Calculations on CaZn10Al2 in #69 with derived from VASP (r2SCAN) and from the RPA on formation and cohesion (on r2SCAN's orbitals) yield a RPA–DFT formation energy discrepancy of 0.04 eV/atom.
Calculations on the (2 1 0) Mg2SnGeN4 surface in #31 with r2SCAN yield a specific surface energy of 1.74 J/m^2.
Calculations on In2TeS2 in #9 with r2SCAN+rVV10 yield a bulk modulus of 27 GPa.
Calculations on MgTi3N in #221 with r2SCAN yield a crystallographic density D_x of 4.14 g cm⁻³, a signed distance to the hull of all other phases (positive above) of 97 meV per atom, a crystal binding energy relative to isolated atoms of 4.89 eV/atom and an electronic density of states at the Fermi level N(E_F) of 0.59 per eV per atom.
With diffusion Monte Carlo on cohesion (with LDA's fixed nodes), we obtain for Mg2TeO5 in #63 a DMC atomization energy per atom of 4.39 eV/atom.
Calculations on the (0 1 0) Fe2MnGa surface in #71 with r2SCAN yield a specific surface energy of 1.79 J/m^2.
With r2SCAN, we obtain for the (1 0 0) calcium selenite surface in #14 a specific surface energy of 0.26 J/m^2.
Calculations on CsAuTe in #51 with DD-RSH-CAM with spin-orbit coupling yield a computed lowest direct band-to-band transition energy minus band gap in DD-RSH-CAM of 0.00 eV.
With r2SCAN, we obtain for ScIn(BO3)2 in #148 a bulk modulus of 175 GPa.
With r2SCAN+U, we obtain for MnF6 in P-1 a largest atom-resolved magnetic moment of 1.40 μ_B, a saturation magnetisation μ_0M_s of 0.14 T and an E(lowest non-FM order) − E(FM) of 11 meV per magnetic atom.
Calculations on the (100) surface of Y2MgSe4 in Fd-3m with r2SCAN (remark: may be polar) yield a specific surface energy of 0.72 J/m^2.
With r2SCAN, we obtain for the (1 1 1) ordered Hf0.5Zr0.5O2 surface in #4 (remark: may be polar) a specific surface energy of 1.59 J/m^2.
With r2SCAN, we obtain for Mn3Pd7 in #12 a shear modulus G of 58 GPa and a Young's modulus (Y) of 156 GPa.
Calculations on AgCdAlTe3 in Cc with r2SCAN+rVV10 yield a computed E_g^dir of 1.26 eV.
With derived from the RPA on formation and cohesion (on r2SCAN's orbitals), we obtain for Ni3P in I-4 a compound formation energy per phosphorus atom in the random phase approximation of -1.43 eV.
With r2SCAN, we obtain for the (0 0 1) TiPt2 surface in #71 a work function Φ of 5.03 eV.
Calculations on the (01-12) Mg5Ta3N8 surface in #166 with r2SCAN yield a specific surface energy of 1.28 J/m^2.
With a learned potential, at 300 K with vibrations, on a structure that the potential relaxed and DFT didn't, we obtain for HfSi2O6 in C2/c a finite-temperature volume V at 300 K (MLIP, vibrations included) of 12.58 Å3/atom.
With r2SCAN, we obtain for MgFe(CO3)2 in #148 a crystallographic density D_x of 3.51 g cm⁻³, a signed distance to the hull of all other phases (positive above) of 12 meV per atom and a crystal binding energy relative to isolated atoms of 5.69 eV/atom. Measurements on MgFe(CO3)2 (pistomesite, R-3c) find a density of 3.5 g/cm³.
Calculations on the (11-22) Hf2Fe3Si surface in #194 with r2SCAN+rVV10 yield a specific surface energy of 2.82 J/m^2.
Calculations on NaClF4 in #140 with HSE06 yield a computed band gap E_g of 5.28 eV.
With r2SCAN, we obtain for the (0 0 1) strontium tellurate surface in #88 a specific surface energy of 0.57 J/m^2.
Calculations on cubic Laves phase ZrIr2 with r2SCAN yield an average volume per atom of 16.8 Å3/atom. In experiments on it, the volume is 16.61 Å³/atom (diffraction).
With HSE06, we obtain for ScGaO3 in #12 a computed band gap E_g of 5.33 eV.
With r2SCAN+DMFT at 600 K with a fixed double counting, paramagnetic, we obtain for La3Co2Ga3 in #12 a charge gap of the paramagnetic DMFT solution of 0.0 eV, a DMFT mass enhancement of 1.13, a largest equal-time local moment along one axis in DMFT of 1.39 μ_B and a max. long-lived local moment m_z (DMFT, PM phase) of 0.10 μ_B.
Calculations on RbHCl2 in #140 with r2SCAN yield a total magnetic moment per atom of 0.00 μB per atom.
Calculations on wurtzite magnesium telluride with r2SCAN yield a bulk modulus of 37 GPa.
With r2SCAN+rVV10, we obtain for the (0001) NaAcS2 surface in #166 a specific surface energy of 0.49 J/m^2.
Calculations on CaCuBi in F-43m with the RPA on a second structure type (on r2SCAN's orbitals) yield a relative energy ΔE of the ZrBeSi structure type (RPA) of -23 meV per atom.
With r2SCAN, we obtain for cubic sodium wolframate an E_form of -2.34 eV/atom. When Na2WO4 (Fd-3m) is measured, the formation enthalpy is -369 kcal/mol (298 K).
With r2SCAN, we obtain for Ag2GeTeO6 in R3 (species: O2) an energy cost of O2 loss of 1.55 eV per molecule and a first-stage gravimetric O2 release capacity of 4.3 %.
Calculations on tetragonal zircon bismuth vanadium tetraoxide in #141 with r2SCAN yield a bulk modulus of 125 GPa. Experimentally, BiVO4 (C2/c) has a bulk modulus of 150 GPa.